Calculations on trigonal Cu5CaAs4 (P-3m1, No. 164) with r²SCAN yield a theoretical band gap of 0.0 eV.

Calculations on Pt3ZrO (Pm-3m) with r²SCAN yield a volume of 16 Å³/atom.

Calculations on rhombohedral In7P4As3 (R3m, No. 160) with MACE-MPA-0 (machine-learned potential) yield a formation energy of -0.2 eV/atom.

With GLLB-SC, we obtain for BeCN2 (I-42d) (+1.5% biaxial strain in the (001) plane, other dimensions held) (remark: doubtful: the differences between the cells may be largely numerical noise or rounding) a hole mass (harmonic mean over directions) of 2.030 m_e.

Calculations on tetragonal Pd3ScZn2 (P4/mmm, No. 123) with HSE (remark: doubtful: it includes the strain energy of another functional's geometry) yield a formation energy of -0.8 eV/atom.

With GGA-PBEsol, we obtain for tetragonal CuMn2Ge (P4/mmm, No. 123) (up-up-down-down magnetic structure) a mean distance to the nearest neighbour of 2.571 Å.

Calculations on HfGa2-type Al2Ti ((001) in-plane biaxial strain of -1.5%) with PET-OMAD-S (machine-learned potential) yield a volume of 15 Å³/atom. When unstrained Al2Ti (Cmmm) is measured, the volume is 16.09 Å³/atom (diffraction).

With HSEsol, we obtain for monoclinic Al4CuPt2 (C2/m, No. 12) (in the Ni2CuAl4 lattice) a theoretical band gap of 0.0 eV.